First-principles data

AgPuTeSe [C2/m]; r2SCAN+rVV10; calculated min. direct gap: 0.49 eV; calculated fundamental gap including spin–orbit effects: 0.34 eV
cesium nickel cobalt fluoride Cs₂NiCo₃F₁₂ [C2/m, no. 12]; r2SCAN+U shifted to the HSE06 gap; index of refraction for b-polarized light (589 nm): 1.67; 589 nm refractive index along an indicatrix axis inclined at 17° to a: 1.69; RI at 589 nm (52° from the c axis): 1.86
NaCl-type cadmium telluride; r2SCAN+rVV10; interband part of Im ε(ω) at a photon energy of 0.5 eV: 0.09; interband part of Im ε(ω) at a photon energy of 0.75 eV: 0.04; interband part of Im ε(ω) at a photon energy of 1 eV: 0.02; interband part of Im ε(ω) at a photon energy of 1.25 eV: 0.01; interband part of Im ε(ω) at a photon energy of 1.5 eV: 0.04; interband part of Im ε(ω) at a photon energy of 2 eV: 3.5
actinium mercury oxide Ac₂Hg₃O₆ [C2/m, no. 12]; r2SCAN shifted to the HSE06 gap; index of refraction for b-polarized light (589 nm): 1.98; 589 nm refractive index along an indicatrix axis inclined at 5° to a: 2.00; n(589 nm) nearly ⊥ ab: 2.33
Ag₂SbTe₂ [P1̄, no. 2]; HSE; calculated min. direct gap: 0.48 eV; calculated fundamental gap including spin–orbit effects: 0.25 eV; calculated lowest direct bandgap including spin-orbit interaction: 0.40 eV
ZnInGaTe4 [I-4]; r2SCAN+rVV10; effective mass of holes in the a–b plane: 0.53 mₑ; hole mass parallel to the c-axis: 0.58 mₑ
intermetallic Hf₂ZrCo [P4/mmm, no. 123]; r²SCAN; magnetization: 0.18 T; spin polarization of the density of states at the Fermi level: -5 %
intermetallic Mg₂TaPt₉ [P4/mmm, no. 123]; r²SCAN; reflectance at 450 nm: 65 %; reflectance at 550 nm: 66 %; reflectance at 633 nm: 62 %; reflectance at 650 nm: 60 %
hafnium titanium oxide Hf₇TiO₁₆ [P1̄, no. 2]; r²SCAN; hole eff. mass (40° from bc-plane normal): 1.7 mₑ; hole effective mass at 38° from the normal to the ab plane: 2.1 mₑ; effective mass of holes at 45° to the ac-plane normal: 15 mₑ
cesium thallium oxide Cs₂Tl₁₂O₇ [P3̄, no. 147]; r2SCAN+rVV10; energy above the convex hull: 0.0 meV/atom; E_coh: 3.18 eV/atom; volumetric mass density: 9.08 g/cm³; spin-orbit-corrected formation energy per atom: -0.747 eV/atom
intermetallic Y₃HfAl₈ [P3m1, no. 156]; r²SCAN; CIELAB lightness L*: 80; colour parameter a*: 0.00; b*: 1; CIELAB chroma C*: 1
In₂H₂Te₂SO₁₁ [C2/c, no. 15]; r2SCAN+rVV10; average volume per atom: 12.9 Å³ per atom; vs experiment: volume 13.00 Å³/atom (293 K, diffraction)